According to r2SCAN+U, YCoB2O6 (P212121) has a density of 4.91 g/cm³ and an energy above competing phases of 23 meV/atom.
At the LAK level, Zn3Si5P6 (#146) shows a density of 3.15 g/cm³ and an energy above competing phases of 3 meV/atom.
According to r2SCAN, Mg5B4 (#164) has a formation energy of -0.11 eV/atom.
At the r2SCAN level, V3GeH (#131) shows a shear modulus of 115 GPa and a Young's modulus of 289 GPa.
According to r2SCAN, Ag5Ti3Sr (#51) has a density of 7.09 g/cm³, an energy above competing phases of 28 meV/atom, a cohesive energy of 3.46 eV/atom and a states at Fermi level of 0.37 per eV per atom.
At the r2SCAN level, Ti2ZrN4 (#227) shows a density of 4.94 g/cm³, an energy above competing phases of 116 meV/atom and a cohesive energy of 6.51 eV/atom.
According to r2SCAN+rVV10, Bi2MnCa5N2 (#123) has a bulk modulus of 63 GPa.
According to r2SCAN, Rh7Y4Ge6 (#12) has a density of 8.28 g/cm³, an energy above competing phases of 56 meV/atom, a cohesive energy of 5.52 eV/atom and a states at Fermi level of 0.38 per eV per atom.
According to derived from r2SCAN and from AFQMC on cohesion (with the RPA's size correction), beta-Si3N4 has a cohesive energy per volume by AFQMC of 0.585 eV/Å³.
According to r2SCAN+U, NiCu3O6 (#73) has a formation energy of -0.69 eV/atom.
At the r2SCAN+U level, Mo3LaBa3O12 (#2) shows a formation energy of -2.78 eV/atom.
At the r2SCAN level, TiMgLaN3 (#15) shows a volume of 12.8 Å³/atom.
According to vdW-DF3-opt2, NaSrMgBiSe (P4/nmm) has a volume of 29.0 Å³/atom.
At the r2SCAN level, Au2Mo4Ca (#166) shows a volume of 18.7 Å³/atom.
At the r2SCAN+rVV10 level, Sc2HgSiO6 (#2) shows a net magnetic moment of 0.00 μB/atom.
According to r2SCAN, ZnCr2Ge (#11) has a volume of 14.9 Å³/atom.
According to r2SCAN, Mo2O3 (#60) has a volume of 10.4 Å³/atom.
In experiments on MnO (Fm-3m), the band gap is 3.6 eV (298 K). According to r2SCAN, MnO (C2/c) has a theoretical band gap of 0.42 eV.
In experiments on MnS (F-43m), the volume is 21.95 Å³/atom (diffraction). According to HSE06, MnS (#129) has a volume of 22.5 Å³/atom.
At the r2SCAN level, BeMoB (#194) shows a logarithmic mean energy of the phonons that couple in r2SCAN of 32.2 meV and a product of λ and the phonons' mean square energy in r2SCAN of 587 meV².
According to r2SCAN, AgPdFe2 (#123) (remark: the magnetic order is undecided) has a largest atomic moment of 3.17 μB, a magnetisation of 1.24 T, a size of the spin polarisation at Fermi level of 38 % and a lead of parallel spins over the best other order of 0.0 meV per magnetic atom.
According to r2SCAN+U, LiNbO3-type NiPbO3 has a largest atomic moment of 1.67 μB, a magnetisation of 0.00 T and a lead of parallel spins over the best other order of -45 meV per magnetic atom.
At the r2SCAN+U level, Nb2TiO4 (#38) shows a theoretical band gap of 0.00 eV.
At the r2SCAN level, Ni5CaN4 (#83) shows a density of 5.47 g/cm³, an energy above competing phases of 362 meV/atom, a cohesive energy of 4.32 eV/atom and a states at Fermi level of 0.53 per eV per atom.
At the r2SCAN level, Co4Pd12S7 (I-43m) shows a volume of 15.1 Å³/atom.
According to r2SCAN, Zn2Y2O5 (#43) has a volume of 13.3 Å³/atom.
According to GW (G0W0 from r2SCAN), Sc2Mg3Si3O12 (#230) has a theoretical band gap of 7.73 eV.
At the r2SCAN level, Al2ZnSiN4 (#36) (NSP calculation) shows a volume of 10.3 Å³/atom.
At the r2SCAN+rVV10 level, Tl2Se (#194) shows an exfoliation energy of 21.0 meV/Å², a depth of a free layer's highest filled level below the vacuum's of 4.82 eV, a net moment of a free layer of 0 μB per nm², a theoretical excess of a free layer's least direct gap over its band gap of 0.19 eV and a theoretical excess of a free layer's band gap over the crystal's of 1.86 eV.
At the diffusion Monte Carlo on cohesion (with LDA's fixed nodes, against r2SCAN+rVV10) level, As2S5 (#43) shows a correction by diffusion Monte Carlo to the cohesive energy of -0.13 eV per atom.
According to HSE06, LiInGe2P4 (I-4) has a net magnetic moment of 0.00 μB/atom.
At the r2SCAN+U level, AlFeAc2O6 (#155) shows a largest atomic moment of 3.93 μB, a magnetisation of 0.00 T and a lead of parallel spins over the best other order of -162 meV per magnetic atom.